Calculated properties

VNi3P3 in C2/c by r2SCAN+rVV10 (remark: the magnetic order is undecided) -> highest magnetic moment on any atom 0.74 μ_B, magnetization 0.10 T, magnitude of the spin polarization at the Fermi level 3 %, lowest energy among non-FM spin configurations, referenced to FM 1 meV per magnetic atom
B2OS2 in P-3m1, no spin by r2SCAN+rVV10 -> modulus of rigidity (G) 42.2 GPa, Young's modulus (Y) 101 GPa
Sr2YBiSe5 (strontium yttrium bismuth selenide) in C2/m by r2SCAN+rVV10 -> enthalpy of formation -1.8 eV per atom
ScZrN (scandium zirconium nitride) in P3m1, ISPIN = 1 by r2SCAN -> theoretical density 5.14 g/cm3, cohesive energy 6.12 eV per atom, DOS at the Fermi level 0.906 per eV per atom
GeRu2O5 in P21/c by r2SCAN -> volume per atom 10 A^3/atom
GdSc3O6 in P21/c by r2SCAN (remark: the magnetic order is undecided) -> net spin moment 0.7 μB/atom
Mn6Ru2C (manganese ruthenium carbide) in I4/mmm by r2SCAN -> theoretical density 7.68 g/cm3, decomposition energy ΔEd (compound minus competing phases) -31 meV per atom, cohesive energy 4.56 eV per atom, DOS at the Fermi level 0.35 per eV per atom
U2SiO8·2H2O in Fddd by r2SCAN+rVV10 -> modulus of rigidity (G) 31 GPa, Young's modulus (Y) 81 GPa
BiP2O6F in P-1 by r2SCAN+rVV10 -> volume per atom 15 A^3/atom
La5Cu5O13 (lanthanum copper oxide) in P4/m by r2SCAN+U -> enthalpy of formation -2.4 eV per atom
Mg-Fe-Ag compound MgFeAg2 in Cmcm by r2SCAN -> enthalpy of formation -0.1 eV per atom
Y-Fe-Ir compound Y2Fe3Ir in P63/mmc by r2SCAN -> highest magnetic moment on any atom 2.83 μ_B, magnetization 0.77 T, magnitude of the spin polarization at the Fermi level 24 %, lowest energy among non-FM spin configurations, referenced to FM 52.1 meV per magnetic atom
LiHgAs in Pnma by r2SCAN+rVV10 -> theoretical density 7.43 g/cm3, decomposition energy ΔEd (compound minus competing phases) 28 meV per atom, cohesive energy 2.16 eV per atom, DOS at the Fermi level 0.01 per eV per atom
Gd3Y13O24 (gadolinium yttrium oxide) in P1 by HSE06 -> calculated minimum vertical gap between the valence and conduction bands 5.54 eV, calculated SOC-corrected band gap 5.50 eV
In3WO6 (indium tungsten oxide) in Pm by r2SCAN -> net spin moment 0.0 μB/atom
alpha-MnMoO4-type CrVO4 by r2SCAN+U -> volume per atom 12 A^3/atom; vs experiment: volume 11.66 Å³/atom (293 K, diffraction)